UCu2Si2 (I4/mmm)
functional: r2SCAN meta-GGA
mass per unit volume: 8.83 g/cm3
energy above the convex hull of competing phases: -69 meV per atom
cohesive energy: 4.95 eV/atom
total density of states (TDOS) at EF: 0.44 per eV per atom

YAuO2 (R-3m)
functional: r2SCAN meta-GGA
ΔHf: -2.44 eV/atom

Ta2BeB (P21/m), (1 0 0)-oriented surface
functional: the study of adsorption in HSE06 (starting from r2SCAN's structures)
DFT-HSE06 adsorption energy of atomic hydrogen: -1.373 eV

Cs2Pd3S4 (Fmmm)
functional: r2SCAN+rVV10
mean atomic volume: 25.9 Å³/atom
observed: Cs2Pd3S4 (C2/m): volume 25.94 Å³/atom (diffraction)

LaScCu2Si2 (P-3m1), (01-12) surface
functional: r2SCAN meta-GGA
E_surf: 1.32 J/m^2

Ag2HgSnSe3S (Cm)
functional: the study of doping limits (r2SCAN+rVV10, against HSE06's band edges)
n-type doping limit (E_CBM − EF): -0.108 eV
lowest Fermi level attainable by p-type doping, referenced to the VBM: 0.27 eV

Ti2CuIn (P4/mmm)
functional: r2SCAN+rVV10
mass per unit volume: 6.88 g/cm3
energy above the convex hull of competing phases: 49 meV per atom
cohesive energy: 4.33 eV/atom
total density of states (TDOS) at EF: 0.59 per eV per atom

monoclinic Cu2GeS3 (Cc)
functional: HSE06 hybrid DFT
calculated energy band gap: 1.23 eV
observed: band gap 1.65 eV (powder, 295 K, quantum-efficiency edge)

NaV4O8 (I4/m)
functional: r2SCAN meta-GGA
mass per unit volume: 4.20 g/cm3
energy above the convex hull of competing phases: 55 meV per atom
cohesive energy: 5.84 eV/atom
total density of states (TDOS) at EF: 0.30 per eV per atom

Ba3Au3Zn2 (Cmcm)
functional: DFT (PBEsol)
B0: 40 GPa

BiInSe3 (Pnma)
functional: G0W0 with spin-orbit coupling
calculated energy band gap: 1.37 eV
observed: BiInSe3 (alloy, R-3m): band gap 0.85 eV (film, optical)

InSbS (C2/m), (1 0 0)-oriented surface
functional: r2SCAN+rVV10
semilocal electron affinity χ = E_vac − EC: 4.10 eV
ionization energy (IE) calculated with a semilocal XC functional: 5.12 eV

InAsSe (Pnma)
functional: r2SCAN+rVV10
calculated energy band gap: 0.90 eV

monoclinic double perovskite Sr2CaMoO6
functional: r2SCAN meta-GGA
depth of the electron polaron state below the conduction band minimum: 1.23 eV
self-trapping energy EST for electrons: 0.35 eV
energy gain from electron self-localization on a metal or metalloid atom: 0.35 eV

Ti7VN8 (Fm-3m)
functional: r2SCAN+rVV10
mass per unit volume: 5.51 g/cm3
energy above the convex hull of competing phases: 7 meV per atom
cohesive energy: 6.80 eV/atom
total density of states (TDOS) at EF: 0.36 per eV per atom

CdGaSbTe (R3m)
functional: r2SCANh
mean atomic volume: 31.6 Å³/atom